DFT results

formula & symmetry & case & method & remark & volume per atom [Å³ per atom] & experimental value \\
\hline
lanarkite (Pb$_2$SO$_5$) & - & under biaxial strain of +2% in the (001) plane & PET-OMAD-S (machine-learned potential) & - & 16 & unstrained Pb2SO5 (C2/m): volume 15.61 Å³/atom (diffraction) \\
Fe & Fm-3m & - & DFT (PBEsol) & doubtful & 10 & Fe (Im-3m): volume 11.78 Å³/atom (diffraction) \\
Ge3Si3N8 & P-6 & +1.6% biaxial strain in the (11-20) plane & PET-OMat-S (machine-learned potential) & - & 12 & - \\
Hg2 Se4 Sn1 & I$\bar{4}$, No. 82 & - & DFT-LDA & - & 27 & volume 27.55 Å³/atom (diffraction) \\
Ge1 Si5 & P3m1, No. 156 & under biaxial strain of +0.75% in the (0001) plane & Tersoff (force field) & - & 21 & - \\
Ag1 Sb1 Se2 & P3m1, No. 156 & under 6 GPa & r2SCAN meta-GGA & - & 27 & - \\
Cd1 Mg3 Te6 Zn2 & P3m1, No. 156 & - & DFT (PBE) & - & 33 & - \\
Si3V2CN4 & R-3m & - & DFT-LDA & - & 9 & - \\